delta-Y2S3 (P21/m): calculated and measured properties

Volume: calculated: LAK 24.6 Å³/atom; GGA-PBEsol 23.03 Å³/atom; GGA-PBE 24 Å³/atom; RPBE 24.76 Å³/atom; vdW-DF2 25.4 Å³/atom; r2SCAN meta-GGA 23.92 Å³/atom; DFT-LDA 22.43 Å³/atom; MS2 23.81 Å³/atom; revPBE+D3 22.91 Å³/atom; HSE06 hybrid DFT 23.74 Å³/atom; SCAN 23.85 Å³/atom; PBE0 23.77 Å³/atom; BEEF-vdW 24.24 Å³/atom; HSEsol 23.14 Å³/atom | expt.: 23.57 Å³/atom (293 K, diffraction)
Formation energy: calculated: r2SCAN0 -2.507 eV/atom; PBE0 -2.342 eV/atom; HSE06 hybrid DFT -2.328 eV/atom; DFT-LDA -2.196 eV/atom; rev-vdW-DF2 -2.22 eV/atom; vdW-DF3-opt2 -2.224 eV/atom; BEEF-vdW -2.155 eV/atom; r2SCAN meta-GGA -2.399 eV/atom; PBE+D3 -2.195 eV/atom; HSEsol -2.368 eV/atom; GGA-PBEsol -2.148 eV/atom; GGA-PBE -2.113 eV/atom; B3LYP -2.429 eV/atom; SCAN -2.411 eV/atom | expt.: -1180 kJ/mol, or -2.446 eV/atom (formation enthalpy, 298 K)
Density: calculated: r2SCAN meta-GGA 3.8 g/cm³; r2SCAN+rVV10 3.85 g/cm³ | expt.: 3.87 g/cm³ (δ); 3.82 g/cm³; 3.91 g/cm³ (monoclinic)